DFT results

r²SCAN, from the optical spectrum run on C40 NbSi₂ [P6₂22] finished: plasma frequency of the conduction electrons = 3.44 eV; vs experimental value: plasma energy = 2.3 eV (Drude fit to optical constants)
PBEsol, from the optical spectrum run on cubic perovskite BaMoO₃ [Pm3̄m], wavelength: 633, thickness: 10 finished: plasma frequency of the conduction electrons = 5.51 eV
r²SCAN+rVV10, from the optical spectrum run on Ba₃GaO [Pm3̄m] finished: plasma frequency of the conduction electrons = 2.91 eV
r²SCAN, from the optical spectrum run on PrPdGeSi [Cmcm] finished: plasma frequency of the conduction electrons = 4.76 eV
r²SCAN, from the optical spectrum run on BiIrO₄ [P2₁/c] finished: plasma frequency of the conduction electrons = 1.10 eV
r²SCAN, from the optical spectrum run on Co₃Ni [P6₃/mmc] finished: plasma frequency of the conduction electrons = 6.41 eV
r²SCAN+D4, from the optical spectrum run on 1T-TiSe₂ [P3̄m1] finished: plasma frequency of the conduction electrons = 1.56 eV; vs experimental value: plasma energy = 0.992 eV (single crystal, in the basal plane, 300 K, Drude-Lorentz fit to infrared reflectance)
r²SCAN, from the optical spectrum run on PaSc₂Fe [Pnma] finished: plasma frequency of the conduction electrons = 1.92 eV
r²SCAN, from the optical spectrum run on ScReSi [Pnma] finished: plasma frequency of the conduction electrons = 2.53 eV
r²SCAN, from the optical spectrum run on TaGe [P2₁3] finished: plasma frequency of the conduction electrons = 4.35 eV
r²SCAN+rVV10, from the optical spectrum run on Cs6ScS4 [P63mc] finished: plasma frequency of the conduction electrons = 0.63 eV
r²SCAN, from the optical spectrum run on Zr₃Zn₂O [P4₁32] finished: plasma frequency of the conduction electrons = 2.36 eV
r²SCAN, from the optical spectrum run on Ti3SnC2 MAX phase [P63/mmc] finished: plasma frequency of the conduction electrons = 4.00 eV
r²SCAN+rVV10, from the optical spectrum run on Th5CoSb3 [P63/mcm] finished: plasma frequency of the conduction electrons = 2.58 eV
r²SCAN, from the optical spectrum run on Mn₂Fe₃Al₄ [P3̄m1] finished: plasma frequency of the conduction electrons = 5.30 eV
r²SCAN, from the optical spectrum run on Hf₂Hg [I4/mmm] finished: plasma frequency of the conduction electrons = 4.02 eV
PBEsol, from the optical spectrum run on NdCo₂Ge₂ [I4/mmm], wavelength: 633, thickness: 10 finished: plasma frequency of the conduction electrons = 3.85 eV
r²SCAN+rVV10, from the optical spectrum run on Ti₅Mo₃ [Pmm2] finished: plasma frequency of the conduction electrons = 4.52 eV
r²SCAN+rVV10, from the optical spectrum run on Hf6RePb2 [P-62m] finished: plasma frequency of the conduction electrons = 3.42 eV
r²SCAN, from the optical spectrum run on Th3CoPd2 [P21/m] finished: plasma frequency of the conduction electrons = 2.98 eV
r²SCAN+rVV10, from the optical spectrum run on Ba3Au2O [Cmcm] finished: plasma frequency of the conduction electrons = 2.32 eV
r²SCAN, from the optical spectrum run on ScNiGa3 [Pnma] finished: plasma frequency of the conduction electrons = 3.60 eV
r²SCAN, from the optical spectrum run on Sc₃Zr₂N₄ [P3̄m1] finished: plasma frequency of the conduction electrons = 3.09 eV
r²SCAN, from the optical spectrum run on Cr₅SiB₂ [I4/mcm] finished: plasma frequency of the conduction electrons = 1.91 eV